CdZn2Hg3S3Se3 [No. 157], (10-10) surface, d_slab = 6.2 Å; r²SCAN; computed lowest direct bandgap 2.065 eV
Al2GaAs3, slab cut parallel to the (100) plane, around 8 Å thick, {110} surface in the parent cubic setting, substitutional Sb on the outermost As sites; revPBE; computed lowest direct bandgap 0.958 eV
BaH2 [No. 62]; vdW-DF-cx; computed lowest direct bandgap 3.428 eV
ordered Ga0.5Al0.5N [No. 156], (11-20) surface, d_slab = 7.9 Å; LDA; computed lowest direct bandgap 2.002 eV
Ge2BiSbTe5 [Cm]; GGA-PBE (remark: doubtful: the gap is so narrow that the bands may be crossed or inverted); computed lowest direct bandgap 0.224 eV
ordered PbS0.5Te0.5 [No. 166], (11-20) surface, d_slab = 4.4 Å; HSE; computed lowest direct bandgap 2.208 eV
wurtzite InP [P63mc], (10-10) surface, 3.6 Å film; HSE06@PBE; computed lowest direct bandgap 2.530 eV [experiment: InP (P63mc): band gap 1.42 eV (nanostructure, 300 K, photoluminescence)]
Pb3STe2 [No. 139], (100) surface, d_slab = 11.1 Å; r2SCANh (remark: doubtful: the step to a band edge, which was taken from another method's bands, may not hold here); computed lowest direct bandgap 0.787 eV
Ge2Sb2Te5 [No. 8], (010) surface, d_slab = 6.0 Å; revPBE; computed lowest direct bandgap 0.496 eV [experiment: bulk Ge2Sb2Te5 (alloy, P-3m1): optical gap 0.5 eV (optical absorption edge)]
LuYO3 [No. 156], (11-20) surface, d_slab = 5.4 Å; revPBE; computed lowest direct bandgap 2.796 eV
cubic Li2S, (110) surface, d_slab = 8.1 Å; LDA (VWN); computed lowest direct bandgap 3.488 eV
HfO2, (100) film, about 7 Å thick; HSE; computed lowest direct bandgap 5.327 eV
δ-GaSe; LDA; computed lowest direct bandgap 0.723 eV [experiment: GaSe (P63mc): band gap 3.5 eV (film, 1 layer, 77 K, scanning tunnelling spectroscopy)]
ZnCdMg2O4 [No. 99], (110) surface, d_slab = 4.4 Å; GGA-PBEsol; computed lowest direct bandgap 1.999 eV
alpha-quartz SiO2, (0001) surface, d_slab = 7.3 Å; PBE+D3(BJ); computed lowest direct bandgap 3.744 eV [experiment: bulk SiO2 (P42/mnm): optical gap 8.75 eV (single crystal, 290 K, optical absorption threshold)]
ordered Ge0.5Sn0.5O2 [No. 14], (001) surface, d_slab = 10.3 Å; HSE06@PBE; computed lowest direct bandgap 2.685 eV